{"formula": "trigonal Sn3S5Te", "sg": "P31m", "xc": "HSE06+D3(BJ)", "remark": "doubtful: it includes the strain energy of another functional's geometry", "energy of formation [eV/atom]": -0.49}
{"formula": "trigonal Na2SrO2", "sg": "P-3m1", "xc": "HSE06+BSE", "refractive index at 589 nm with excitons": 1.996}
{"formula": "monoclinic Y3La3Ta2O14", "sg": "C2", "xc": "MACE-MPA-0 (machine-learned potential)", "volume [Å³/atom]": 14.6}
{"formula": "hexagonal TiCo7", "sg": "P-6m2", "xc": "MS-PBEl", "remark": "doubtful: it includes the strain energy of another functional's geometry", "energy of formation [eV/atom]": -0.06}
{"formula": "B2 NiMn", "case": "+1% [001] uniaxial strain", "xc": "v2-sregTM", "density of states within about 0.2 eV of the Fermi level [states/eV per atom]": 0.746, "mean Fermi velocity [10⁵ m/s]": 3.172, "spin polarisation near the Fermi level [%]": -61.95, "largest spin moment on one atom [μB]": 3.531}
{"formula": "tetragonal Tl2AsBi", "sg": "I-42d", "case": "(110) in-plane biaxial strain of -1.2%", "xc": "r2SCAN meta-GGA", "strain normal to the (110) plane [%]": 1.064}
{"formula": "tetragonal Na2La2SbCl5", "sg": "I4/mmm", "xc": "rev-vdW-DF2", "energy of formation [eV/atom]": -1.83}
{"formula": "triclinic C4H4GaI3N2", "sg": "P-1", "case": "(010) in-plane biaxial strain of -3.6%", "xc": "r2SCAN+D3(BJ)", "remark": "doubtful", "hole mass (harmonic mean over directions) [m_e]": 1.739}
{"formula": "orthorhombic Cs2TlCl3", "sg": "Immm", "xc": "r2SCAN meta-GGA", "volume [Å³/atom]": 39.4}
{"formula": "GeSb2Se2Te2", "sg": "R-3m", "case": "at 1 GPa", "xc": "r2SCAN meta-GGA", "change in volume [%]": -1.758}
{"formula": "tetragonal InN", "sg": "P4_2/mnm", "case": "(001) in-plane biaxial strain of -0.5%", "xc": "TM", "energy relative to the unstrained cell [meV/atom]": 0.438, "mean in-plane stress, positive in tension [GPa]": -0.686}
{"formula": "MnNi2", "sg": "P21/m", "case": "-1.5% uniaxial strain along [100]", "xc": "DFT (PBEsol)", "net moment [μB/atom]": 0.00}
{"formula": "Ca2Au5Al2", "sg": "P4/mmm", "xc": "DFT-LDA", "remark": "without LO-TO splitting", "top optical phonon [cm-1]": 375}
{"formula": "monoclinic Y2SnTe4", "sg": "Cm", "case": "at 0.5 gigapascals", "xc": "PET-OMat-S (machine-learned potential)", "volume [Å³/atom]": 34.9}
{"formula": "monoclinic TiTa2W4", "sg": "C2/m", "xc": "r2SCAN meta-GGA", "density of states within about 0.2 eV of the Fermi level [states/eV per atom]": 0.751}
{"formula": "monoclinic Mo2Cr3C2", "sg": "C2/m", "case": "-1.2% [100] uniaxial strain", "xc": "AM05", "remark": "doubtful: the average over energy may be far from the value at the Fermi level itself, and can even change the other way", "density of states within about 0.2 eV of the Fermi level [states/eV per atom]": 0.721}
{"formula": "trigonal Zr6Pb2O", "sg": "P-3m1", "xc": "PET-MAD-S 1.6 (machine-learned potential)", "elastic constant C44 [GPa]": 30.76, "Poisson's ratio (Hill average)": 0.362, "longitudinal speed of sound in a polycrystal [km/s]": 4.162, "transverse speed of sound in a polycrystal [km/s]": 1.937, "elastic Debye temperature [K]": 237.2}
{"formula": "monoclinic N", "sg": "C2/c", "case": "at 2 gigapascals", "xc": "HSE06+D3", "volume [Å³/atom]": 16.6}
{"formula": "tetragonal Co2PdNi4", "sg": "I4mm", "xc": "rMS-RPBEl", "remark": "doubtful: it includes the strain energy of another functional's geometry", "energy of formation [eV/atom]": 0.02}
{"formula": "rhombohedral AgLi2InF6", "sg": "R3", "case": "keeping the NaLi2InF6 lattice", "xc": "HSE06 hybrid DFT", "calculated band gap [eV]": 4.02}
{"formula": "orthorhombic NbO2", "sg": "Pbca", "observed": "NbO2 (I41/a): volume 11.72 Å³/atom (diffraction)", "xc": "DFT (PBEsol)", "volume [Å³/atom]": 10.6}
{"formula": "cubic AgCr4MnSe8", "sg": "F-43m", "case": "(001) in-plane biaxial strain of -2.4%", "xc": "HSE06 hybrid DFT", "calculated band gap [eV]": 0.00}
{"formula": "orthorhombic CO2", "sg": "Pbcn", "xc": "DFT-LDA", "energy of formation [eV/atom]": -1.42}
{"formula": "rhombohedral CrFe5Ni", "sg": "R3m", "xc": "SevenNet-l3i5 (machine-learned potential)", "volume [Å³/atom]": 11.3}